{"formula": "cubic zirconium nitride", "xc": "WC", "volume per atom [Å³/atom]": 11.9, "experiment": "volume = 11.99 Å³/atom (diffraction)"}
{"formula": "ClCsHK", "sg": "P4mm", "case": "under uniaxial strain of +2.4% in the [001] direction, other dimensions fixed", "xc": "DFT (PBEsol)", "lowest ω_opt(Γ) (< 0 if imaginary) [1/cm]": 41.29, "mean electronic dielectric constant ε_∞": 2.600, "long-wavelength refractive index n_∞ averaged over polarisation directions": 1.613, "linear birefringence (e-ray index minus o-ray index)": -0.047}
{"formula": "h-boron nitride", "case": "(0001) in-plane biaxial strain of +2%, no out-of-plane cell relaxation", "xc": "optB88-vdW", "remark": "doubtful", "hole effective mass (harmonic mean over directions) [m_e]": 0.967}
{"formula": "GeO4Ti", "sg": "Cmmm", "xc": "DFT (PBEsol)", "remark": "doubtful: it includes the strain energy of another functional's geometry", "formation energy per atom [eV atom⁻¹]": -2.42}
{"formula": "Ga2SSe2", "sg": "P3m1", "case": "P = 3 GPa", "xc": "PBE+D3(BJ)", "unit-cell edge length a [Å]": 3.617, "unit cell dimension c [Å]": 8.636, "volumetric mass density [g/cm3]": 5.590, "average nearest-neighbor distance ⟨d_NN⟩ [Å]": 2.478}
{"formula": "intermetallic AuZr2", "sg": "I4/mmm", "xc": "DFT (PBE)", "DOS near E_F (about ±0.2 eV) [states/eV per atom]": 0.534, "⟨v_F⟩ [10⁵ m/s]": 4.193}
{"formula": "berlinite aluminum phosphate", "sg": "P3121", "xc": "DFT (PBE)", "remark": "doubtful", "hole effective mass (harmonic mean over directions) [m_e]": 3.939}
{"formula": "PbSeTe5Zn5", "sg": "P3m1", "xc": "WC", "remark": "doubtful: it includes the strain energy of another functional's geometry", "formation energy per atom [eV atom⁻¹]": -0.36}
{"formula": "GeSe6Sn2", "sg": "P-31m", "case": "(0001) in-plane biaxial strain of +2.4%, no out-of-plane cell relaxation", "xc": "r2SCAN+D3(BJ)", "average nearest-neighbor distance ⟨d_NN⟩ [Å]": 2.636, "shortest center-to-vertex distance in the Sn coordination polyhedron [Å]": 2.732, "maximum first-shell bond length around tin [Å]": 2.732}
{"formula": "fcc cesium", "xc": "MS2", "volume per atom [Å³/atom]": 121.1, "experiment": "Cs (Im-3m): volume = 111.66 Å³/atom (78 K, diffraction)"}
{"formula": "WNi", "sg": "P4/mmm", "xc": "PET-OMat-S (machine-learned potential)", "lowest ω_opt(Γ) (< 0 if imaginary) [1/cm]": 165.6}
{"formula": "TiTaO4", "sg": "Cmmm", "xc": "DFT (PBEsol)", "volumetric mass density [g/cm3]": 7.282, "average nearest-neighbor distance ⟨d_NN⟩ [Å]": 1.999, "unit-cell edge length a [Å]": 6.624, "b [Å]": 6.752, "unit cell dimension c [Å]": 2.986, "average distance from the Ta site to its 6 nearest neighbors [Å]": 2.013}